Computed values

crystal & symmetry & case & functional & remark & result & lab value \\
\hline
monoclinic ordered Hf$_{0.5}$Zr$_{0.5}$GeO$_4$ & P2 & - & r2SCAN & - & shortest distance from Hf to its first shell of neighbours 2.032 Å; longest distance from Hf to its first shell of neighbours 2.079 Å & - \\
In3Ga2AlN6 & P3m1 & - & PBEsol & - & elastic Debye temperature 474.3 K & - \\
trigonal WTaS$_4$ & P$\bar{3}$m1 & - & PBE & doubtful: it includes the strain energy of another functional's geometry & formation energy -0.97 eV per atom & - \\
Ga5AlN6 & Cm & -3.6% uniaxial strain along [010] & PBE & - & volume 11.3 Å³ per atom & - \\
monoclinic Ni$_3$PdSi$_4$ & Pm & - & LDA & - & density of states within about 0.2 eV of the Fermi level 0.285 states/eV per atom & - \\
trigonal In$_3$P$_2$As & P3m1 & - & PBEsol & doubtful: it includes the strain energy of another functional's geometry & formation energy -0.18 eV per atom & - \\
orthorhombic ordered Si$_{0.5}$Ge$_{0.5}$ & Imm2 & +1% isotropic strain within the (001) plane & SevenNet-0 (machine-learned potential) & without LO-TO splitting & highest zone-center phonon 384 cm⁻¹ & Si0.5Ge0.5 (diamond-type random alloy, Fd-3m): highest zone-centre phonon 490 cm⁻¹ (film, 300 K, Raman scattering) \\
perovskite yttrium orthochromite & - & -1% isotropic strain within the (001) plane & PBE & not the ground state & largest spin moment on one atom 2.753 μB; energy relative to the unstrained cell 2.404 meV/atom; mean in-plane stress, positive in tension -3.258 GPa & unstrained YCrO3 (orthorhombic perovskite, Pnma): ordered moment 3 μB (for Cr, neutron diffraction) \\
monoclinic ZrSiC$_2$ & Cm & pressurized to 1.5 GPa & HSE06@PBE & - & calculated band gap 0.90 eV & - \\
rhombohedral IrCo$_3$Si$_4$ & R3 & uniaxial strain ε = -1% along [0001] & SevenNet-0 (machine-learned potential) & without LO-TO splitting & highest zone-center phonon 411 cm⁻¹ & - \\
rhombohedral ordered RuGe$_{0.25}$Si$_{0.75}$ & R3 & +1.2% isotropic strain within the (11$\bar{2}$0) plane & PBEsol & - & lowest optical phonon at the zone centre (negative if imaginary) 145.9 cm⁻¹ & - \\
YAlO3 & R-3 & - & mBJ & doubtful & electron effective mass 2.43 electron masses & - \\
hexagonal Nb$_2$MoN$_3$ & P$\bar{6}$m2 & - & PW91 & - & density of states within about 0.4 eV of the Fermi level 0.364 states/eV per atom & - \\
orthorhombic Li$_4$Cr$_3$Mn$_3$O$_{12}$ & F222 & - & PBE+U & - & largest spin moment on one atom 3.610 μB & - \\
orthorhombic tantalum(V) oxide (Ta$_2$O$_5$) & Pmmn & uniaxial strain ε = -2.25% along [010] & r2SCAN & - & volume 13.7 Å³ per atom & unstrained Ta2O5 (Pmmm): volume 12.73 Å³/atom (diffraction) \\
hexagonal NdNiPdAl$_3$ & P6$_3$/mmc & - & PBE & - & calculated band gap 0.00 eV & - \\
LiC & Immm & - & PBEsol & - & calculated smallest direct gap 3.546 eV & - \\
TlGeI3 & Cmcm & - & r2SCAN & - & lattice constant a 4.401 Å; lattice constant b 14.82 Å; lattice constant c 11.43 Å; density 5.863 g/cm³; mean distance to the nearest neighbour 3.105 Å & - \\
SrCa3O4 & R-3m & - & PBE & - & calculated band gap 3.44 eV & - \\
monoclinic ordered Sn$_{0.25}$Ge$_{0.75}$S$_{0.25}$Se$_{0.75}$ & Pm & uniaxial strain ε = -1.5% along [001] & HSE06@PBE & - & calculated smallest direct gap 1.340 eV & - \\
orthorhombic ordered Sc$_{0.5}$Al$_{0.5}$N & Pmmn & - & PBEsol & - & volume 9.8 Å³ per atom & - \\
tetragonal tungstic oxide (WO$_3$) & P4/nmm & pressurized to 8 GPa & r2SCAN & - & enthalpy relative to the P4/ncc structure 36.41 meV/atom & - \\
monoclinic Co$_3$Ni$_4$Ag & P2/m & in the Co$_3$Ni$_4$Cu lattice & WC & - & calculated band gap 0.00 eV & - \\
orthorhombic Hf$_2$TiSiO$_8$ & Cmm2 & -2% isotropic strain within the (100) plane & PBE & - & longest distance from Si to its first shell of neighbours 1.847 Å; strain normal to the (100) plane 0.676 % & - \\